Calculated properties

Crystal & Symmetry & Case & Functional & Remark & Result & expt. \\
\hline
MgCdPI & P3m1 & - & LDA & - & mean electron mass 0.07 m_e & - \\
Zr₂CO & R3̄m, no. 166 & - & PBE & - & energy of formation -1.84 eV/atom & - \\
GaB₃P₄ & P4̄3m, no. 215 & P4̄2m-ordered & PBEsol & - & volume 13.5 Å³/atom & - \\
VN (vanadium mononitride) & P6̄m2, no. 187 & lattice parameters set to NbN values & PBE & without LO-TO splitting & top optical phonon 367 cm-1 & - \\
KFeHf₂O₆ & Amm2, no. 38 & - & r2SCAN & not the ground state & volume 13.8 Å³/atom & - \\
Cu (copper) & - & - & LAK & - & bulk modulus 142 GPa & bulk modulus = 131 GPa \\
SiGe & P63/mmc & - & GFN1-xTB (tight binding) & - & density of states within about 0.2 eV of the Fermi level 0.488 states/eV per atom; mean Fermi velocity 6.331 10⁵ m/s; energy relative to the P3m1 structure 364.4 meV/atom & - \\
Pb₂ZrTiO₆ (PZT 50/50) & I4mm, no. 107 & (001) plane strained biaxially by -0.75% & PBEsol & - & lowest optical phonon at the zone centre (negative if imaginary) 15.29 cm⁻¹; mean electronic relative permittivity 6.812; long-wavelength refractive index (mean over directions) 2.610; birefringence (extraordinary less ordinary index) -0.074 & PbZr0.5Ti0.5O3 (alloy, P4mm): refractive index = 2.54 (film, ellipsometry at 633 nm); PbZr0.5Ti0.5O3 (perovskite, P4mm): electronic permittivity = 5.64 (film, spectroscopic ellipsometry) \\
half-Heusler titanium cobalt antimonide & F4̄3m, no. 216 & pressure: 2 GPa & r2SCAN & - & lowest optical phonon at the zone centre (negative if imaginary) 242.1 cm⁻¹ & - \\
B2 MgTl & Pm3̄m, no. 221 & (001) plane strained biaxially by +0.75% & PBEsol & - & volume 23.9 Å³/atom & unstrained MgTl (Pm-3m): volume = 23.88 Å³/atom (diffraction) \\
VS₂ (vanadium disulfide) & Pa3̄, no. 205 & (001)-plane biaxial strain: +2%, cell clamped out of plane & CHGNet 0.3.0 (machine-learned potential) & - & energy relative to the unstrained cell 10.90 meV/atom; mean in-plane stress, positive in tension 5.052 GPa & - \\
CdZn₂S₃ & P3m1, no. 156 & (0001) plane strained biaxially by +2.4% & r2SCAN & - & theoretical band gap 1.80 eV & - \\
Si₃NbC₄ & Cmmm, no. 65 & - & PET-OMat-S (machine-learned potential) & - & volume 9.4 Å³/atom & - \\
Au₃Al & Pm3̄m, no. 221 & - & PBE & - & volume 17.2 Å³/atom & - \\
MoCSi & I4mm & - & LAK & - & density of states within about 0.2 eV of the Fermi level 0.363 states/eV per atom; mean Fermi velocity 4.992 10⁵ m/s & - \\
Li₆NbAsO₈ & P2, no. 3 & - & SevenNet-l3i5 (machine-learned potential) & - & volume 9.3 Å³/atom & - \\